[DD-r2SCANH] Sc3IrO6 (space group R-3): calculated widest gap near the Fermi level = 4.439 eV, calculated gap between filled and empty levels = 4.439 eV
[SevenNet-0 (machine-learned potential)] Hf3TiP4 (space group P3m1): bulk modulus = 125 GPa
[DFT (PBEsol)] RuIr4Co3 (space group P4/mmm) (remark: without LO-TO splitting): highest zone-center phonon frequency = 283 cm⁻¹
[DFT (PBEsol)] Ba4HfSn2RuO12 (space group R-3m): formation energy = -2.49 eV per atom
[DFT (PBEsol)] B3N2As (space group P3m1), Te_As (site 2 of 2), substitution level 1/8 (remark: doubtful): density of states within about 0.4 eV of the Fermi level = 0.205 states/eV per atom
[hybrid DFT (HSE06)] WMoSiGe3 (space group Cm), V_Ge⁰ (next to 3 Ge, 3 Mo, 2 Si and 2 W), supercell of 36 atoms: density of states within about 0.4 eV of the Fermi level = 0.297 states/eV per atom
[hybrid DFT (HSE06)] BaZnO2 (space group Cmcm): volume = 15.5 Å³ per atom [measured: BaZnO2 (P3121): volume 16.84 Å³/atom (diffraction)]
[DFT (r2SCAN)] CaNi2Zn3 (space group P6/mmm), Cu substituting for Ni, 1 in 12: lattice constant a = 8.937 Å, lattice constant c = 4.024 Å, mean distance from the doped site to its 6 nearest neighbours = 2.490 Å, change in volume per atom = 0.472 %
[r2SCAN+D3(BJ)-ATM] LaTeO4F (space group C2/m), (010) surface, 7.6 Å film: electron affinity = 3.90 eV
[r2SCAN+rVV10] CrCoTe2Br2 (space group P-1) (remark: doubtful: it includes the strain energy of another functional's geometry): formation energy = -0.59 eV per atom
[hybrid DFT (HSE06)] Ti4MnRh3 (space group P4/mmm), (110) surface, 4.2 Å film (remark: doubtful: it includes the strain energy of another functional's geometry): surface energy = 2.24 J/m²
[DFT (PBEsol)] hexagonal titanium diboride, F_B, substitution level 1/16: density of states within about 0.4 eV of the Fermi level = 0.233 states/eV per atom